{"compound": "AlZn2V", "space_group": "P4/mmm, No. 123", "method": "DFT (r2SCAN)", "largest atomic moment [μB]": 1.14, "magnetisation [T]": 0.00, "size of the spin polarisation at Fermi level [%]": 0.00, "lead of parallel spins over the best other order [meV per magnetic atom]": -11}
{"compound": "Mo2Mg4O9", "space_group": "C2/c, No. 15", "method": "r²SCAN+U", "largest atomic moment [μB]": 0.49, "magnetisation [T]": 0.15, "lead of parallel spins over the best other order [meV per magnetic atom]": 1}
{"compound": "Pd7Li", "space_group": "Fm-3m, No. 225", "method": "DFT (r2SCAN)", "remark": "the magnetic order is undecided", "largest atomic moment [μB]": 0.26, "magnetisation [T]": 0.16, "size of the spin polarisation at Fermi level [%]": 22, "lead of parallel spins over the best other order [meV per magnetic atom]": 3}
{"compound": "La2Ni2O5", "space_group": "C2/c", "method": "hybrid DFT (HSE06)", "largest atomic moment [μB]": 1.65, "magnetisation [T]": 0.00, "lead of parallel spins over the best other order [meV per magnetic atom]": -26}
{"compound": "Ni2Hg2SF6", "space_group": "Fd-3m, No. 227", "method": "DFT (r2SCAN)", "largest atomic moment [μB]": 1.73, "magnetisation [T]": 0.00, "lead of parallel spins over the best other order [meV per magnetic atom]": -23}
{"compound": "Li12Fe4TaO32H4P7", "space_group": "P1, No. 1", "method": "r²SCAN+U", "remark": "the magnetic order is undecided", "largest atomic moment [μB]": 3.46, "magnetisation [T]": 0.00, "lead of parallel spins over the best other order [meV per magnetic atom]": -1}
{"compound": "double perovskite strontium copper tellurate", "method": "r²SCAN+rVV10", "remark": "the magnetic order is undecided", "largest atomic moment [μB]": 0.69, "magnetisation [T]": 0.09, "lead of parallel spins over the best other order [meV per magnetic atom]": 0.0, "experiment": "ordered moment = 0.69 μB (tetragonal double perovskite, powder, for Cu, 1.5 K, neutron diffraction)"}
{"compound": "Mg8Al15OsO32", "space_group": "R-3m", "method": "DFT (r2SCAN)", "remark": "the magnetic order is undecided", "largest atomic moment [μB]": 0.55, "magnetisation [T]": 0.02, "lead of parallel spins over the best other order [meV per magnetic atom]": 0.0}
{"compound": "Ga2Co15Y2", "space_group": "R-3m, No. 166", "method": "DFT (r2SCAN)", "largest atomic moment [μB]": 1.84, "magnetisation [T]": 1.14, "size of the spin polarisation at Fermi level [%]": 51, "lead of parallel spins over the best other order [meV per magnetic atom]": 131}
{"compound": "RuZr3Ba2F20", "space_group": "P1, No. 1", "method": "DFT (r2SCAN)", "remark": "the magnetic order is undecided", "largest atomic moment [μB]": 1.13, "magnetisation [T]": 0.06, "lead of parallel spins over the best other order [meV per magnetic atom]": 0.0}
{"compound": "LiBa2Fe2N3", "space_group": "C2/c", "method": "DFT (r2SCAN)", "largest atomic moment [μB]": 2.48, "magnetisation [T]": 0.00, "lead of parallel spins over the best other order [meV per magnetic atom]": -435}
{"compound": "Zn5Cu2Ru", "space_group": "I4/mmm, No. 139", "method": "DFT (r2SCAN)", "remark": "the magnetic order is undecided", "largest atomic moment [μB]": 0.71, "magnetisation [T]": 0.10, "size of the spin polarisation at Fermi level [%]": 17, "lead of parallel spins over the best other order [meV per magnetic atom]": 8}
{"compound": "RuAl20Y11O48", "space_group": "F222, No. 22", "method": "DFT (r2SCAN)", "remark": "the magnetic order is undecided", "largest atomic moment [μB]": 2.02, "magnetisation [T]": 0.04, "lead of parallel spins over the best other order [meV per magnetic atom]": 0.0}
{"compound": "Mo7Cr8BiF48", "space_group": "R-3, No. 148", "method": "r²SCAN+U", "remark": "the magnetic order is undecided", "largest atomic moment [μB]": 2.38, "magnetisation [T]": 0.04, "lead of parallel spins over the best other order [meV per magnetic atom]": -8}
{"compound": "Fe7Ca2O11", "space_group": "C2/m, No. 12", "method": "DFT (r2SCAN)", "largest atomic moment [μB]": 3.63, "magnetisation [T]": 0.00, "lead of parallel spins over the best other order [meV per magnetic atom]": -115}
{"compound": "Pd3Mn2", "space_group": "Cmmm, No. 65", "method": "DFT (r2SCAN)", "largest atomic moment [μB]": 4.15, "magnetisation [T]": 0.00, "size of the spin polarisation at Fermi level [%]": 0.00, "lead of parallel spins over the best other order [meV per magnetic atom]": -137, "experiment": "Pd3Mn2 (phase not stated): ordered moment = 4.3 μB (for Mn, neutron diffraction)"}
{"compound": "Ti4MnZnCdMgO12", "space_group": "P1, No. 1", "method": "r²SCAN+U", "largest atomic moment [μB]": 4.16, "magnetisation [T]": 0.00, "lead of parallel spins over the best other order [meV per magnetic atom]": -1}
{"compound": "YFe2B2", "space_group": "I4/mmm", "method": "DFT (r2SCAN)", "remark": "the magnetic order is undecided", "largest atomic moment [μB]": 1.70, "magnetisation [T]": 0.58, "size of the spin polarisation at Fermi level [%]": 7, "lead of parallel spins over the best other order [meV per magnetic atom]": 1}
{"compound": "V2CsBr6", "space_group": "P-31m, No. 162", "method": "r²SCAN+rVV10", "remark": "the magnetic order is undecided", "largest atomic moment [μB]": 2.22, "magnetisation [T]": 0.19, "lead of parallel spins over the best other order [meV per magnetic atom]": 0.0}
{"compound": "HgCu2Tm2", "space_group": "P4/mbm, No. 127", "method": "DFT (r2SCAN)", "remark": "4f moments left out", "largest atomic moment [μB]": 0.02, "magnetisation [T]": 0.02, "size of the spin polarisation at Fermi level [%]": 0.00}
{"compound": "Sn8Ge15RuO48", "space_group": "P1", "method": "DFT (r2SCAN)", "largest atomic moment [μB]": 0.97, "magnetisation [T]": 0.02}
{"compound": "calcite-type TiBO3", "space_group": "R-3c", "method": "DFT (r2SCAN)", "remark": "the magnetic order is undecided", "largest atomic moment [μB]": 0.74, "magnetisation [T]": 0.25, "lead of parallel spins over the best other order [meV per magnetic atom]": 0.0}
{"compound": "B19 TiPd", "space_group": "Pmma", "method": "DFT (r2SCAN)", "remark": "the magnetic order is undecided", "largest atomic moment [μB]": 0.70, "magnetisation [T]": 0.00, "size of the spin polarisation at Fermi level [%]": 0.00, "lead of parallel spins over the best other order [meV per magnetic atom]": -2}
{"compound": "Ta2CrS6", "space_group": "C2/m, No. 12", "method": "r²SCAN+rVV10", "remark": "the magnetic order is undecided", "largest atomic moment [μB]": 2.54, "magnetisation [T]": 0.17, "size of the spin polarisation at Fermi level [%]": 48, "lead of parallel spins over the best other order [meV per magnetic atom]": 1}